First-principles data

Bi₂MoO₆ (Pca2₁) | r2SCANh | volume: 13.9 Å3/atom; vs experiment: volume = 13.59 Å³/atom (diffraction)
Rb2SnGeF6 (Pm) | rev-vdW-DF2 | volume: 21.2 Å3/atom
FeI₆Nb (C2) | r2SCAN+U | volume: 34.6 Å3/atom
monoclinic OTi | r2SCAN meta-GGA | volume: 10.7 Å3/atom; vs experiment: volume = 10.80 Å³/atom (diffraction)
Cs₂P₄S₁₁ (C2) | r2SCAN+rVV10 | volume: 26.3 Å3/atom
perovskite NiO₃Tl | r2SCAN+U | volume: 10.7 Å3/atom; vs experiment: volume = 10.66 Å³/atom (diffraction)
BiLi₅S₄ (Aem2) | r2SCAN+rVV10 | volume: 18.4 Å3/atom
Ca₃Ga₂Ge₄Ru₆ (I4/mmm) | r2SCAN meta-GGA | volume: 18.1 Å3/atom
B₄Co₃Gd₂Ru₃ (P6/mmm) | r2SCAN meta-GGA | volume: 12.0 Å3/atom
B₂F₂GeO₃ (P31m) | r2SCAN+D4 | volume: 9.7 Å3/atom
As₄La₄Pd₃ (Imm2) | DFT (PBE) | volume: 24.2 Å3/atom
Hf(TeO3)2 (P-3) | DFT (PBE) | volume: 21.8 Å3/atom
Al₃BHf₅ (P6₃/mcm) | r2SCAN meta-GGA | volume: 18.2 Å3/atom
LiRuGe (P4/nmm) | r2SCAN meta-GGA | volume: 16.5 Å3/atom
NiSeSn (Pca2₁) | DFT (PBE) | volume: 19.0 Å3/atom
CrS₃Sc (R3̄) | r2SCAN+rVV10 | volume: 18.8 Å3/atom
Fe₅NaO₈ (P4₃32) | r2SCAN+U | volume: 10.8 Å3/atom
spinel Al₂HgSe₄ | r2SCAN+rVV10 | volume: 22.8 Å3/atom; vs experiment: Al2HgSe4 (I-4): volume = 24.99 Å³/atom (diffraction)
GaIrY (Pnma) | DFT (PBE) | volume: 19.3 Å3/atom
LaN₂Y (R3̄m) | DFT (PBE) | volume: 16.7 Å3/atom
NaMnGeO4 (Pnma) | r2SCAN+U+rVV10 | volume: 11.2 Å3/atom
BiInBr4 (I41/a) | optB86b-vdW | volume: 36.1 Å3/atom
B₆NpUW (P6mm) | r2SCAN meta-GGA | volume: 10.4 Å3/atom
Br₂FSb (I4̄) | PBE+D3 | volume: 32.9 Å3/atom
stannite-type CdCu₂Se₄Sn | r2SCAN+rVV10 | volume: 24.2 Å3/atom; vs experiment: volume = 24.26 Å³/atom (diffraction)
Br₂Cl₇Fe₂Rb₃ (C2/m) | r2SCAN+U+rVV10 | volume: 26.8 Å3/atom
Cl₃CoTl (P6₃/mmc) | r2SCAN+U+rVV10 | volume: 23.8 Å3/atom
CuF₄OTl₄ (P4/nmm) | r2SCAN meta-GGA | volume: 19.7 Å3/atom
CeFe₈Ni₄ (I4/mmm) | r2SCAN meta-GGA | volume: 12.9 Å3/atom
NaPd₂Sb₂ (I4/mmm) | r2SCAN meta-GGA | volume: 23.1 Å3/atom
STl (Cmce) | r2SCAN+rVV10 | volume: 28.5 Å3/atom; vs experiment: STl (I4/mcm): volume = 25.76 Å³/atom (diffraction)
B₄Co₂NbTa (Pmc2₁) | r2SCAN meta-GGA | volume: 9.4 Å3/atom